monoclinic ClO8Pb2Se2V (P2_1) by HSE06 => calculated band gap 2.5 eV; vs expt.: ClO8Pb2Se2V (monoclinic): band gap = 2.41 eV
MnSeO3 (Pnma) by r²SCANh => calculated band gap 4.3 eV
hexagonal AsKSn (P6_3mc) by HSE06 => calculated band gap 0.9 eV; vs expt.: optical gap = 0.65 eV (from a Tauc plot for an indirect gap, at an unstated temperature, by diffuse reflectance)
MnRh4 (I4/m) by r2SCAN => calculated band gap 0.0 eV
stannite Cu2HgSiTe4 (I-42m) by r²SCAN+rVV10 => calculated band gap 0.3 eV
Ni2GeO4 (Fd-3m) by HSE06 => calculated band gap 3.9 eV
tetragonal BaMoO4 by HSE06 => calculated band gap 5.5 eV; vs expt.: optical gap = 4.5 eV (scheelite, powder, ball-milled 5 h at 500 rpm, crystallite size 24 nm, UV-Vis absorption)
trigonal CNb2 (P-3m1) by r²SCAN+D4 => calculated band gap 0.0 eV; vs expt.: NbC0.5 (alloy, orthorhombic): band gap = 0 eV (a metal, no gap)
orthorhombic BNdO3 by DD-r²SCANH (remark: 4f levels left out) => calculated band gap 7.8 eV
orthorhombic Bi2S2Se (Pnma) by r²SCAN+rVV10 => calculated band gap 1.3 eV
rock-salt HgTe (Fm-3m) by HSE06 => calculated band gap 0.0 eV; vs expt.: HgTe (phase not stated): band gap = 0.0 eV (zero-gap material)
monoclinic CdCu2Se3SnTe (Cm) by HSE06+D3 => calculated band gap 0.8 eV
ZnAlON (Pmc21) by r²SCAN+rVV10 => calculated band gap 2.5 eV
La3AgSnSe7 (P63) by HSE06 => calculated band gap 2.3 eV
orthorhombic MoO4Sc (Pbcn) by PBE0 => calculated band gap 2.2 eV
cubic Bi7CuNi8Y8 (F-43m) by HSE06 => calculated band gap 0.0 eV
cubic H6NaOsY (F-43m) by evGW0 => calculated band gap 4.5 eV
cubic PRhS (P2_13) by r²SCAN+rVV10 => calculated band gap 1.7 eV
Mn5Sn7 (I4mm) by r2SCAN => calculated band gap 0.0 eV
monoclinic Cd2P3SbSn2 (C2) by HSE06 => calculated band gap 0.8 eV
Zn8Ge8WTe7O48 (P312) by r²SCANh => calculated band gap 4.0 eV
Bi2MgSnO6 (R3) by HSE06 => calculated band gap 4.2 eV
tetragonal Li3MnO3 (P4_2/mnm) by HSE06 => calculated band gap 4.0 eV
La2Be2GeO7 (P-421m) by DD-r²SCANH with spin-orbit coupling => calculated band gap 7.2 eV